First-principles data

In experiments on SnPt (P63/mmc), the formation enthalpy is -117.2 kJ/mol (298 K, direct calorimetry). Calculations on SnPt in Pnma with DFT (r2SCAN) yield a heat of formation of -0.53 eV per atom.
Calculations on ZnCuSb in F$\bar{4}$3m with DFT (r2SCAN) yield a DOS at the Fermi level (SOC included) of 0.26 per eV per atom.
With DFT (r2SCAN), we obtain for NiHoSi$_2$ in Cmcm a CIE 1976 lightness of 75, an a* coordinate in CIELAB color space of -1, a CIE b* of 3 and a CIELAB chroma C* of 3.
With DFT (r2SCAN), we obtain for Li$_2$As in P$\bar{6}$2c an As–As nearest-neighbor distance of 2.58 Å and a distance between the nearest lithium and arsenic atoms of 2.60 Å.
With r²SCAN+rVV10, we obtain for C10H12Cl4MnN2 in P-1 a net magnetization of 0.16 T.
Calculations on AgK$_2$GeBr$_5$ in Cmc2$_1$ with r²SCAN+rVV10 shifted to the HSE06 gap yield an optical absorption edge at 1 μm⁻¹ (direct transitions only) of 3.63 eV, a calculated absorption onset relative to the band gap of 0.68 eV, an optical absorption edge at 10 μm⁻¹ (direct transitions only) of 4.41 eV, a linear absorption coefficient (direct transitions, 589 nm) of 0.00 per μm and an ideal solar cell efficiency η (thickness L = 0.5 μm, direct absorption) of 0.8 %.
Calculations on AuYSe$_2$ in Ima2 with DFT (r2SCAN) yield a stiffness coefficient c$_{44}$ of 11.2 GPa, a stiffness coefficient c$_{55}$ of 20.5 GPa and a stiffness coefficient c$_{66}$ of 48.8 GPa.
Calculations on MnCu$_2$Br$_8$ in P$\bar{1}$ with r²SCAN+U+rVV10 yield a net spin moment of 0.00 μB/atom.
With r²SCAN+U, we obtain for ZrMn$_2$O$_6$ in C2/m a stiffness coefficient c$_{11}$ of 324 GPa, a stiffness coefficient c$_{12}$ of 81.6 GPa, a stiffness coefficient c$_{13}$ of 150 GPa, a stiffness coefficient c$_{22}$ of 444 GPa, a stiffness coefficient c$_{23}$ of 122 GPa and a stiffness coefficient c$_{33}$ of 301 GPa.
Calculations on NpHgCsS$_3$ in Cmcm with r²SCAN+rVV10 shifted to the HSE06 gap yield a refractive index along the a axis at 589 nm of 2.80, a n (E ∥ b, λ = 589 nm) of 2.28 and a c-axis refractive index at 589 nm of 2.56.
With DFT (r2SCAN), we obtain for CuNbSi in P4/nmm an average Bader volume of Nb of 14.8 Å^3, an average Bader volume of Cu of 11.7 Å^3 and an average Bader volume of Si of 15.3 Å^3.
With DFT (r2SCAN), we obtain for BiHfSnO6 in P42nm an interband ε$_2$ at 3 eV of 1.3 and an interband ε$_2$ at 5 eV of 2.6.
With DFT (r2SCAN), we obtain for antiperovskite RhFe$_3$N a Re(ε) at 633 nm of 5.6 and an imaginary part of the dielectric constant at a wavelength of 633 nm of 19.
With r²SCAN+U, we obtain for NiLaO$_3$ in Pnma a plasma energy of 2.86 eV, a √⟨v_F²⟩ of 5.31 ×10⁵ m/s, an electrical resistivity times electron MFP of 34.4 ×10⁻¹⁶ Ω m², a minimum unscreened plasma frequency of 2.72 eV, a plasma frequency along the direction where it is highest of 2.97 eV and a resistivity–mean free path product along the best axis of 32.6 ×10⁻¹⁶ Ω m².
With DFT (r2SCAN), we obtain for TiCuAuIn in F-43m a C$_{abs}$/V of a small sphere in water (400–700 nm) of 10 μm²/μm³ and a C$_{abs}$/V of a small sphere in water (700–1350 nm) of 6.3 μm²/μm³.
Calculations on AlGa$_2$Pt$_2$NiTi$_3$ in Amm2 with DFT (r2SCAN) yield an average Bader volume of Ti of 10.1 Å^3, an average Bader volume of Ni of 17.6 Å^3, an average Bader volume of Pt of 24.1 Å^3, an average Bader volume of Ga of 15.0 Å^3 and an average Bader volume of Al of 8.0 Å^3.
With hybrid DFT (HSE06), we obtain for Ir$_3$LaBa$_4$O$_{12}$ in C2/m a largest sphere-integrated Ir moment magnitude of 0.62 μB and a largest sphere-integrated O moment magnitude of 0.15 μB.
With DFT (r2SCAN), we obtain for MnInHfS3 in Cmcm an atomic volume of 20.9 A^3/atom.
With DFT (r2SCAN), we obtain for AlCu$_4$Zr$_5$ in P4/mmm a bulk modulus of 121 GPa.
Calculations on VP$_2$S$_6$ in P1 with r²SCAN+rVV10 yield an electron effective mass along an axis tilted 15 degrees from [1$\bar{1}$1] of 1.5 m_0, an electron effective mass m$_e$* (17° off the b-axis) of 1.9 m_0 and an effective mass of conduction electrons along a direction inclined 25° to the reciprocal lattice vector a* of 3.4 m_0.
Calculations on InNi$_2$SeS$_2$ in Cc with DFT (r2SCAN) yield a K/G of 2.69, a longitudinal wave speed c$_L$ of 4.31 km/s, a transverse speed of sound of 2.15 km/s, an average sound speed v$_{avg}$ of 2.41 km/s, a characteristic Debye temperature Θ of 264 K and a κ$_{min}$ of 0.65 W/(m K).
Calculations on Hf$_6$ScN in C2/c with DFT (r2SCAN) yield an atomic volume of 20.1 A^3/atom.
Calculations on BaScSe2 in R-3m with r²SCAN+rVV10 yield a heat of formation of -2.05 eV per atom.
In the lab, CH7CuN9 (C2/c) shows a volume of 9.27 Å³/atom (293 K, diffraction). Calculations on CH$_7$CuN$_9$ in C2/c with r²SCAN+rVV10 yield an atomic volume of 8.9 A^3/atom.